Pt<sub>2</sub>LuSi<sub>2</sub> [I4/mmm] by DFT-PBEsol -> V/N 16.5 Å³ per atom [observed: volume 16.67 Å³/atom (diffraction)]
VZnLiF<sub>6</sub> [P4<sub>2</sub>nm] by DFT (r2SCAN) -> maximum spin magnetic moment on a single atom 1.860 Bohr magnetons
ordered GaP<sub>0.5</sub>As<sub>0.5</sub> [Pmn2<sub>1</sub>] by r²SCAN+rVV10 -> V/N 21.3 Å³ per atom
rock-salt MoN by PBE+D2 -> mean density of states in a window of roughly ±0.2 eV centred on E<sub>F</sub> 0.840 states/eV per atom, Fermi velocity averaged over the Fermi surface 6.040 10⁵ m/s, total-energy difference E − E_P63mc 389.7 meV/atom